At the mBEEF level, ordered Zr0.8Ti0.2Se in C2/m shows a theoretical band gap of 0.00 eV. At the HSE06 level, pentaniobium trisilicide in I4/mcm (under 4 GPa) shows a theoretical band gap of 0.00 eV. Experiment gives Nb5Si3 (I4/mcm) at ambient pressure a band gap of 0 eV (metallic, no gap). According to r2SCANh, CaCrO4 in Imma has a theoretical band gap of 3.49 eV. According to HSE06, the Mo-Pd compound Mo8Pd in I4/mmm has a theoretical band gap of 0.00 eV. According to r2SCAN, silver dicyanamide in Pnma (+3% (001) biaxial strain, out-of-plane dimension fixed) has a theoretical band gap of 3.97 eV. According to HISS, copper indium telluride in Pmn2_1 (+1.5% equibiaxial strain in (001)) has a theoretical band gap of 0.75 eV. In experiments on unstrained CuInTe2 (I-42d), the band gap is 0.95 eV. According to r2SCAN, cobalt nickel phosphide (CoNiP) in P4/nmm (-1.5% equibiaxial strain in (100)) has a theoretical band gap of 0.00 eV. At the DD-RSH-CAM level, As2S2Se in R3m (+0.5% equibiaxial strain in (0001)) shows a theoretical band gap of 0.93 eV. In the lab, unstrained As2S2Se (amorphous) shows an optical gap of 1.79 eV (298 K, glass; edge at 15% transmission, 0.178 cm thick (absorption about 8 cm-1), optical transmission).